A film with its surfaces parallel to the (0001) planes of AcAt$_3$ (~12 Å thick) was studied in sX-LDA, where its calculated smallest direct gap equals 3.010 eV.
the (10$\bar{1}$0) trigonal Ti$_2$SnO$_6$ surface (P$\bar{3}$1m, #162) (t$_{film}$ = 13.0 Å) was studied in HISS+SOC, where its calculated smallest direct gap equals 4.412 eV.
Within r²SCAN, the (001) surface of beta-PbO2 (P42/mnm) (5.1 Å film) is found to have a calculated smallest direct gap of 0.748 eV.
Within HSE, the (11-20) surface of BaGaGeH (P3m1) (8.6 Å film) is found to have a calculated smallest direct gap of 1.138 eV.
A sheet of Sc2O2ClBr (Pmm2) (3 layers) was studied in N12, where its calculated smallest direct gap equals 2.749 eV.
Within rev-vdW-DF2, monoclinic ordered In$_{0.5}$Ga$_{0.5}$S (Cm, #8) (remark: doubtful: it relaxed to a cell whose proportions differ from the given one's by over 8%) is found to have a calculated smallest direct gap of 1.690 eV.
Within HSE06+D3(BJ), an ultrathin sheet of trigonal Ac$_2$SiBr$_2$ (P$\bar{3}$m1, #164) (1 layer thick) is found to have a calculated smallest direct gap of 0.952 eV.
Within HSE, the (010) orthorhombic ordered Mg$_{0.5}$Hg$_{0.5}$S surface (Pna2$_1$, #33) (t$_{film}$ = 4.1 Å) is found to have a calculated smallest direct gap of 3.370 eV.
Within HSE, the (100) surface of GeSc2Te4 (I-4m2) (5.8 Å film) is found to have a calculated smallest direct gap of 1.663 eV.
Hf2ZrS4Se2 (C2) was studied in HSEsol, where its calculated smallest direct gap equals 2.124 eV and its hole mass (harmonic mean over directions) equals 0.421 m_e.
Within HSEsol, the (11-20) surface of KTlI2 (R-3m) (4.9 Å film) is found to have a calculated smallest direct gap of 4.238 eV.
The (100) surface of SnGe2 (I-4m2) (6.3 Å film, hydrogen-capped) was studied in HSE12+SOC, where its calculated smallest direct gap equals 1.607 eV.
Within LAK, the (110) tetragonal ordered Ge$_{0.25}$Si$_{0.75}$ surface (I$\bar{4}$2d, #122) (H-terminated 11.6 Å slab) is found to have a calculated smallest direct gap of 1.563 eV.
Within GGA-PBEsol, the (100) tetragonal Rb$_2$MgCl$_2$I$_2$ surface (I4/mmm, #139) (t$_{film}$ = 12.7 Å) is found to have a calculated smallest direct gap of 3.227 eV.
The (010) face of imiterite (Ag$_2$HgS$_2$) (P2$_1$/c, #14) (t$_{film}$ = 11.8 Å) was studied in HSE, where its calculated smallest direct gap equals 1.677 eV.
An ultrathin sheet of trigonal Mg$_2$Al$_2$Se$_5$ (P$\bar{3}$m1, #164) (1 layer thick) was studied in HSE06+D3, where its calculated smallest direct gap equals 2.334 eV.
Within sX-LDA, the (010) monoclinic InAlPAs surface (Cm, #8) (t$_{film}$ = 10.2 Å) is found to have a calculated smallest direct gap of 1.624 eV.
Within HISS, the (100) surface of UO3 (P212121) (7.8 Å film) is found to have a calculated smallest direct gap of 4.620 eV. Experiment gives bulk UO3 (P21) a band gap of 2.17 eV (experimental value quoted from Idriss).
the (11$\bar{2}$0) wurtzite MgS surface (P6$_3$mc, #186) (t$_{film}$ = 14.1 Å) was studied in HSEsol, where its calculated smallest direct gap equals 4.414 eV.
Within HSE, the (11-20) surface of BeCd3S2Te2 (R3m) (10.5 Å film) is found to have a calculated smallest direct gap of 2.143 eV.
the (110) orthorhombic Cu$_2$HgGeSe$_2$Te$_2$ surface (Fmm2, #42) (t$_{film}$ = 8.9 Å) was studied in HSE12, where its calculated smallest direct gap equals 0.660 eV.
Within GGA-PBEsol, the (11$\bar{2}$0) rhombohedral InGa$_4$NAs$_4$ surface (R3m, #160) (t$_{film}$ = 3.9 Å) is found to have a calculated smallest direct gap of 1.901 eV.
K2MoO2S2 (C2/c) was studied in WC, where its calculated smallest direct gap equals 2.309 eV.
the (010) triclinic LiC$_2$HO$_2$ surface (P$\bar{1}$, #2) (t$_{film}$ = 9.4 Å) was studied in vdW-DF-C09, where its calculated smallest direct gap equals 2.676 eV.
Within HISS+SOC, the (11$\bar{2}$0) rhombohedral Ga$_5$N$_2$P$_2$Sb surface (R3m, #160) (t$_{film}$ = 5.5 Å) is found to have a calculated smallest direct gap of 0.903 eV.
the (010) monoclinic ordered GeS$_{0.5}$Te$_{0.5}$ surface (P2$_1$/m, #11) (t$_{film}$ = 4.0 Å) was studied in HSE, where its calculated smallest direct gap equals 1.094 eV.
Within rev-vdW-DF2, the (110) surface of half-Heusler LiZnAs (F-43m) (4.2 Å film) is found to have a calculated smallest direct gap of 1.244 eV. Measurements on bulk LiZnAs (F-43m) find a band gap of 1.51 eV.
HfZrTi2S8 (C2/m) was studied in r2SCAN+D3(BJ), where its calculated smallest direct gap equals 0.569 eV.
Within HSE, ThNF (R-3m) is found to have a calculated smallest direct gap of 3.272 eV. As measured, ThNF (R-3m) has a band gap of 3.0 eV (approximate experimental value).
Within LDA, an ultrathin sheet of rhombohedral CdCl$_2$ (R$\bar{3}$m, #166) (2 layers thick) is found to have a calculated smallest direct gap of 3.478 eV. When bulk CdCl2 (R-3m) is measured, the band gap is 6.4 eV (single crystal, near-normal-incidence reflectance).
The (010) surface of Y2ScAlO6 (P21/c) (5.5 Å film) was studied in HSE, where its calculated smallest direct gap equals 4.557 eV.
Within HSE06+D3, an ultrathin sheet of trigonal BiSeBr (P3m1, #156) (4 layers thick) is found to have a calculated smallest direct gap of 1.367 eV and a hole mass (harmonic mean over directions) of 1.149 m_e. In experiments on BiSeBr (Pnma), the smallest direct gap is 1.54 eV (film, room-temperature photoluminescence peak).